Calculated properties

We ran DFT-PBE on ZnSnO2 (Pm) and found that its heat of formation is -1.14 eV/atom.
We ran DFT-PBEsol on GaAl₂As₃ (No. 156) and found that its heat of formation is -0.39 eV/atom.
Experimentally, PtMg2 (I4/mcm) has a formation enthalpy of -195.6 kJ/mol (powder, 298 K, solution calorimetry in tin). When PtMg₂ (No. 225) is calculated with DFT-PBE, the heat of formation is -0.63 eV/atom.
When monoclinic FeNbO₄ (No. 13) is calculated with DFT-r2SCAN (remark: not the ground state), the heat of formation is -2.39 eV/atom.
When ordered Ta₀.₅Nb₀.₅VO₅ (No. 6) is calculated with vdW-DF-C09 (remark: doubtful: it includes the strain energy of another functional's geometry), the heat of formation is -2.74 eV/atom.
We ran DFT-PBEsol on ordered PbZr₀.₅Hf₀.₅O₃ (No. 123) (remark: doubtful: it includes the strain energy of another functional's geometry) and found that its heat of formation is -2.58 eV/atom.
Experimentally, SiC (phase not stated) has a formation enthalpy of -65.3 kJ/mol (298 K). We ran DFT (LDA) on 2H-SiC (No. 186) (initial structure: wurtzite) (remark: doubtful: it includes the strain energy of another functional's geometry) and found that its heat of formation is -0.28 eV/atom.
When NaLaZr₂O₆ (No. 38) is calculated with DFT-PBE (remark: doubtful: the cell isn't fully relaxed), the heat of formation is -3.15 eV/atom.
We ran SevenNet-0 (machine-learned potential) on V₂RuCoSi₂ (No. 166) and found that its heat of formation is -0.24 eV/atom.
When TaNi₃GeSi₃ (No. 6) is calculated with MACE-MPA-0 (machine-learned potential) (remark: doubtful: it relaxed to a cell whose proportions differ from the given one's by over 8%), the heat of formation is -0.30 eV/atom.
We ran DFT-PBE on TiRu₂IrO₈ (No. 35) (remark: doubtful: it includes the strain energy of another functional's geometry) and found that its heat of formation is -1.40 eV/atom.
When ordered YSc₀.₅In₀.₅N₂ (No. 160) is calculated with WC (remark: doubtful: it includes the strain energy of another functional's geometry), the heat of formation is -1.61 eV/atom.
We ran PBE+U on CaFe₃Ru₄O₁₂ (No. 204) and found that its heat of formation is -1.62 eV/atom.
We ran PBE+U on GdRh₆Si₄ (No. 187) and found that its heat of formation is -0.98 eV/atom.
When Mn₂AlC₂ (No. 65) is calculated with DFT-PBE, the heat of formation is 0.40 eV/atom.
We ran DFT-PBE on WMo₂Si₆ (No. 21) (remark: doubtful: it includes the strain energy of another functional's geometry) and found that its heat of formation is -0.40 eV/atom.